First-principles data

CdSn3 (space group I4/mmm) by r2SCAN → cell volume per atom 26 Å³ per atom
Pd3RhCo6 (space group Amm2) by PBEsol → cell volume per atom 12 Å³ per atom
Ga5AlP5As (space group P3m1) by r2SCAN+rVV10 → cell volume per atom 21 Å³ per atom
ScAl2N3 (space group I-4m2), at 2.5 GPa by PBEsol → cell volume per atom 12 Å³ per atom
LiTaSe2 (space group P-6m2) by r2SCAN → cell volume per atom 19 Å³ per atom
Ti2ZrS3Se3 (space group P3m1), at 2 GPa by HSE06+D3(BJ) → cell volume per atom 19 Å³ per atom
Cd2MgSeTe2 (space group Imm2) by LDA → cell volume per atom 30 Å³ per atom
Hf2SnSb3 (space group P-4m2) by r2SCAN → cell volume per atom 24 Å³ per atom
stannite copper zinc tin selenide, -2% biaxial strain in the (110) plane by r2SCAN+D3(BJ) → cell volume per atom 22 Å³ per atom [observed: unstrained Cu2ZnSnSe4 (I-42m): volume = 22.93 Å³/atom (diffraction)]
Te2SeSO8 (space group Cm) by PET-OMat-S (machine-learned potential) → cell volume per atom 16 Å³ per atom
black orthorhombic caesium lead triiodide, -2.4% uniaxial strain along [100] by PBEsol → cell volume per atom 43 Å³ per atom [observed: unstrained CsPbI3 (Pnma): volume = 44.51 Å³/atom (295 K, diffraction)]
1T-tantalum(IV) selenide (space group P-3m1) by vdW-DF-cx → cell volume per atom 21 Å³ per atom [observed: TaSe2 (P63/mmc): volume = 21.58 Å³/atom (diffraction)]
MoSiGe (space group P3212), -0.75% biaxial strain in the (0001) plane by r2SCAN+D3(BJ)-ATM → cell volume per atom 14 Å³ per atom
BaCu2VS4 (space group I222) by HSE06 → cell volume per atom 23 Å³ per atom
L12 VRh3 by PET-OMAD-S (machine-learned potential) → cell volume per atom 13 Å³ per atom [observed: volume = 13.55 Å³/atom (diffraction)]
In2GaAlP4 (space group Cm) by PBEsol → cell volume per atom 23 Å³ per atom